Simulation summary

| Formula | Symmetry | Case | Theory | Remark | Result | lab value |
|---|---|---|---|---|---|---|
| indium monotelluride | #160 | - | PBE+D3(BJ) | - | a 4.324 Å; c-axis lattice parameter 26.07 Å; mass density 5.721 g/cc; ⟨d_NN⟩ 2.825 Å; mean layer spacing 8.691 Å | InTe (I4/mcm): density = 6.29 g/cm³ (298 K) |
| Ge2Sb4Se3Te5 | #8 | 2D sheet, 1-layer-thick film | HSE06@PBE | doubtful | CBM depth below vacuum 5.02 eV | - |
| Cu3Sn | P63/mmc | (0001) surface, 6.4 Å film | DFT-PBE | doubtful: it includes the strain energy of another functional's geometry | specific surface energy 0.77 J/m^2 | - |
| Sc6GaB2Al3N12 | P31m | - | DFT-PBE | - | directionally averaged hole effective mass (harmonic mean) 3.157 mₑ | - |
| CoFe3 | P4/mmm | (110) surface, 5.9 Å film | DFT-PBEsol | - | specific surface energy 2.80 J/m^2 | - |
| ordered Sn0.25Si0.75 | #115 | - | HSE06@PBE | - | computed max. energy gap near E_F 0.728 eV; computed E_LUMO − E_HOMO 0.728 eV | - |
| CuAlSiSe4 | #82 | neutral selenium-on-silicon antisite (Se_Si), 35-atom simulation cell | DFT-PBE | - | average outward displacement of the defect's nearest neighbors 0.279 Å; maximum host-atom displacement Δr_max 0.291 Å | - |
| Ga2AlAs3 | #156 | (11-20)-oriented surface, 8.1-Å-thick slab | DFT-PBE | - | specific surface energy 0.60 J/m^2 | - |
| LaFe2Si2 | #139 | (101)-oriented surface, 15.0-Å-thick slab | PET-OMat-S (machine-learned potential) | - | specific surface energy 1.72 J/m^2 | - |
| CaNiZnP2 | #119 | nickel-site platinum (Pt_Ni), 1 out of 5 | DFT-PBE | doubtful: it includes the strain energy of another functional's geometry | substitution energy E_sub -0.20 eV | - |
| MgCd2SeTe2 | #156 | (11-20)-oriented surface, 4.5-Å-thick slab | DFT-PBEsol | - | specific surface energy 0.27 J/m^2 | - |
| zinc-blende cadmium selenide | - | - | DFT-PBEsol | - | cell volume per atom 28.0 Å^3/atom | CdSe (P63mc): volume = 28.05 Å³/atom (diffraction) |
| calcium digermanide | #164 | - | LAK | doubtful: it includes the strain energy of another functional's geometry | enthalpy of formation -0.39 eV/atom | - |
| ordered Al0.75Ga0.25Sb | #215 | - | PET-OMAD-S (machine-learned potential) | - | Voigt–Reuss–Hill shear modulus 28.59 GPa; VRH-averaged elastic modulus E 71.34 GPa; ΔH_mix relative to GaSb (F-43m) and AlSb (F-43m) 2.940 meV/atom; ν_H 0.248; empirically estimated Vickers hardness 4.317 GPa; v_L (polycrystal) 4.321 km s⁻¹ | - |
| Cd2As3I | #15 | (001)-oriented surface, 7.8-Å-thick slab | revPBE | doubtful: it includes the strain energy of another functional's geometry | specific surface energy 0.41 J/m^2 | - |
| rock-salt rubidium fluoride | - | - | DFT-PBEsol | - | cell volume per atom 22.1 Å^3/atom | volume = 22.43 Å³/atom (diffraction) |
| SiSn | P3m1 | - | DFT-PBE | - | cell volume per atom 27.8 Å^3/atom | - |
| FeNi2 | #10 | (001)-oriented surface, 12.1-Å-thick slab | DFT-PBEsol | - | work function 5.12 eV | - |
| ordered Ga0.6Al0.4P | #160 | - | optB88-vdW | - | computed electronic band gap 1.67 eV | - |
| ordered Hf0.25Ti0.75N | #123 | (110)-oriented surface, 4.3-Å-thick slab | DFT-PBE | - | work function 2.80 eV | - |
| HfMoSi | #62 | (010)-oriented surface, 3.5-Å-thick slab | DFT-PBEsol | - | work function 3.97 eV | - |
| In2H2ClF3 | #69 | - | PET-MAD-S 1.6 (machine-learned potential) | - | enthalpy of formation -1.48 eV/atom | - |
| LaNiBN | #129 | (001)-oriented surface, 22.1-Å-thick slab | DFT-PBEsol | - | electronic DOS in a window of about ±0.2 eV centered on the Fermi energy 0.483 states/eV per atom | - |
| face-centered cubic palladium | - | (110)-oriented surface, 12.5-Å-thick slab | revPBE | doubtful | electronic DOS in a window of about ±0.2 eV centered on the Fermi energy 2.293 states/eV per atom | - |